Calculated properties

r2SCAN meta-GGA gives Zr2Be2In (P-3m1) a magnetic moment per atom of 0.00 μ_B/atom.
G0W0@r2SCAN predicts that zircon-type yttrium vanadate (gap: G0W0) has a calculated minimum direct G0W0 band gap without excitonic effects of 5.20 eV.
HSE06 hybrid DFT gives Mg4CdTe5 (I-4) a calculated minimum vertical gap between the valence and conduction bands of 2.95 eV.
DFT (PBEsol) predicts that YNi2Si (Pnma) has a calculated density of 6.59 g cm⁻³, an E_hull (compound itself excluded from the hull) of -3 meV per atom and a density of states at the Fermi level of 0.47 per eV per atom.
r2SCAN meta-GGA predicts that dihafnium selenide (P6_3/mmc) has a calculated density of 11.56 g cm⁻³, an E_hull (compound itself excluded from the hull) of -22 meV per atom, a crystal binding energy relative to isolated atoms of 6.02 eV/atom and a density of states at the Fermi level of 0.35 per eV per atom.
r2SCAN meta-GGA predicts that Cd4BeS5 (I-4) (remark: no self-trapped carrier was found) has an EST (hole) of 0.00 eV.
r2SCAN meta-GGA predicts that Hf2TaC2 (C2/c) has an elongation of the equilibrium morphology of 1.05, a flatness of the equilibrium crystal habit of 1.01, an area fraction of the dominant facet family in the Wulff shape of 60.7 %, an average surface energy of the equilibrium crystal shape of 2.18 J/m^2, a nanoparticle formation energy (size 5 nm) of -0.547 eV/atom and a sphericity of the Wulff shape of 0.84.
HSE06 hybrid DFT predicts that potassium digermanate (Cc) has a ΔEf of -1.80 eV/atom.
optB88-vdW gives AlGeTe (R-3m) a ΔEf of -0.33 eV/atom.
r2SCAN+rVV10 predicts that BaHg3Bi2 (P6/mmm) has a magnetic moment per atom of 0.00 μ_B/atom.
r2SCAN meta-GGA gives columbite-type magnesium metaniobate(010) an ionisation energy of 7.78 eV.
HSE06 hybrid DFT predicts that Sr2PH (P2_1/c) has a calculated band gap of 2.30 eV.
r2SCAN meta-GGA gives a neutral vacant Bi site in beta-potassium bismuth disulfide (Bi-rich) a ΔEf of 3.87 eV.
r2SCAN meta-GGA gives the (131) surface of ZrSn2 (Fddd) a work function Φ of 4.16 eV.
r2SCAN with the RPA's correction gives a neutral vacant Tb site in TbPt2Be2 (I4/mmm) a terbium vacancy energy E_vac with the random-phase approximation (RPA) correction of 4.49 eV.
r2SCAN meta-GGA gives bilayer ruthenate Ca3Ru2O7 a surface energy for the energetically favored orientation and termination of 0.88 J/m^2 and a WF of the most easily formed facet in its most stable termination of 2.58 eV.
the study of adsorption in HSE06 (starting from r2SCAN's structures) predicts that Ti3ReRh2(001) (P4/mmm) has an OH adsorption energy (HSE06) of -1.90 eV, an Ead of Cl using HSE06 of -2.54 eV and a ΔE_ads(Cl) − ΔE_ads(OH) (HSE06) of -0.649 eV.
phonons at Γ and the response to a field (r2SCAN+rVV10) gives GeSeS (I212121) (temperature: 300, carriers: holes, doping: 19) an εs (AMSET input) of 9.0 and an effective polar-mode energy Epo of 27 meV.
a hydrogen-like model (on r2SCAN's band mass) gives interstitial Mg in vysotskite (palladium monosulfide) (P4_2/m) (remark: a hydrogen-like estimate) a depth of the donor charge transition level from the CBM of 0.02 eV and a deepest defect level measured from the nearest band edge of 0.07 eV.
r2SCAN meta-GGA predicts that YPt2B(10-11) (P6_222) has a γ_surf of 1.84 J/m^2.
r2SCAN meta-GGA predicts that the (211) surface of NaPd3S4 (Pm-3n) has a work function Φ of 4.99 eV.
r2SCAN+rVV10 gives Cd4BeTe5 (I-4) a bulk modulus K of 46 GPa.
r2SCANh predicts that Mg6TiO8 (Fm-3m) has a calculated minimum vertical gap between the valence and conduction bands of 5.19 eV, a calculated density of 3.60 g cm⁻³ and an E_hull (compound itself excluded from the hull) of 32 meV per atom.
r2SCAN+rVV10 predicts that RhInSb (Aem2) has a magnetic moment per atom of 0.00 μ_B/atom.
the study of a defect (r2SCAN, against HSE06's band edges) gives interstitial Mn in chalcopyrite ZnGeSb2 a defect formation energy for a midgap Fermi level, minimized over the allowed atomic chemical potentials of 1.62 eV and an interstitial formation energy at mid-gap (elemental reference) of 1.28 eV.
r2SCAN meta-GGA gives lead(II) orthovanadate (R-3m) a cell volume per atom of 14.5 Å³/atom. In the lab, it shows a volume of 16.27 Å³/atom (diffraction).
r2SCAN meta-GGA gives Mg4Al3Ru(HPO4)4(PO4)4·8H2O(001) (P1) (remark: perhaps lowered by a distortion) a γ_surf of 0.63 J/m^2.
r2SCAN+rVV10 predicts that Rb4ZrSe4 (P4_2/nmc) has a G of 6 GPa and an elastic modulus of 17 GPa.
r2SCAN+rVV10 predicts that LiIn5O8 (F-43m) has a calculated density of 6.45 g cm⁻³, an E_hull (compound itself excluded from the hull) of 62 meV per atom and a crystal binding energy relative to isolated atoms of 4.56 eV/atom.
r2SCAN, from the Fermi surface predicts that MnFe3Al4 (P4/mmm) has an average Drude plasma frequency of 2.97 eV.
r2SCAN+rVV10 predicts that ZrTiB4 (P6/mmm) has a calculated density of 5.39 g cm⁻³, an E_hull (compound itself excluded from the hull) of 19 meV per atom, a crystal binding energy relative to isolated atoms of 7.11 eV/atom and a density of states at the Fermi level of 0.11 per eV per atom.
vdW-DF3-opt2 gives Cs2SnAs2Se6 (P-3) a calculated density of 4.72 g cm⁻³ and an E_hull (compound itself excluded from the hull) of 0 meV per atom.